Calculated properties

N4 Y3 Zr2 (space group P-3m1) was studied in LDA (VWN)+SOC, where its DOS near E_F (about ±0.2 eV) equals 0.442 states/eV per atom.
Within MS2, BaMgGa2Al (space group I-4m2) (remark: doubtful: it includes the strain energy of another functional's geometry) is found to have a formation energy per atom of -0.37 eV atom⁻¹.
Sc2SnSb (space group R-3m) (on the lattice of Sc2SnAs) was studied in HISS (remark: without LO-TO splitting), where its maximum zone-center phonon frequency (no LO-TO splitting) equals 301 cm-1.
Within TM, Au1 In2 Zr1 (space group P4/mmm) is found to have a cell volume per atom of 20.1 Å^3/atom.
Within MACE-MPA-0 (machine-learned potential), RbK3Na2As2 (space group P3m1) (remark: without LO-TO splitting) is found to have a maximum zone-center phonon frequency (no LO-TO splitting) of 149 cm-1.
Fe3 Mn2 Pt1 (space group Cmmm) was studied in MACE-MPA-0 (machine-learned potential), where its Voigt–Reuss–Hill shear modulus equals 87.46 GPa, its aggregate Young's modulus Y (VRH) equals 211.2 GPa, its ν (Hill average) equals 0.207, its longitudinal sound velocity v_l (polycrystalline) equals 4.737 km s⁻¹, its transverse acoustic velocity v_T in polycrystalline form equals 2.879 km s⁻¹ and its θ_D^el equals 409.2 K.
Within DFT-PBEsol, Ag1 Ca1 La1 Pd1 (space group F-43m) is found to have an electrical resistivity at 300 K of 27.1 μΩ cm.
Within MACE-MPA-0 (machine-learned potential), Mo1 N4 Ti2 V1 (space group P3m1) is found to have a softest optical mode frequency at q = 0 (negative if unstable) of 124.2 cm-1.
Within PET-OMat-S (machine-learned potential), Cu3 S4 Sb1 (space group P-43m) (under uniaxial strain of +2.4% in the [111] direction, other dimensions fixed) (remark: without LO-TO splitting) is found to have a maximum zone-center phonon frequency (no LO-TO splitting) of 279 cm-1. In experiments on Cu3 S4 Sb1 (I-42m), the highest zone-centre phonon is 340 cm⁻¹ (nanostructure, micro-Raman).
Within MACE-MPA-0 (machine-learned potential), YCu2Ga2 (space group I4/mmm) is found to have a C44 of 53.01 GPa, a ν (Hill average) of 0.321, a longitudinal sound velocity v_l (polycrystalline) of 4.503 km s⁻¹, a transverse acoustic velocity v_T in polycrystalline form of 2.314 km s⁻¹ and a θ_D^el of 298.0 K.
Br1 Cl5 In2 Tl2 (space group P1) was studied in DFT-r2SCAN, where its static ε_r equals 15.9.
beta-NaFeO2-type ZnGeN2 was studied in DFT-PBEsol, where its softest optical mode frequency at q = 0 (negative if unstable) equals 126.4 cm-1, its average high-frequency dielectric constant equals 6.061 and its mean long-wavelength refractive index equals 2.462. As measured, ZnGeN2 (Pna21) has a refractive index of 2.46 (film, at 632.8 nm, along c, ellipsometry).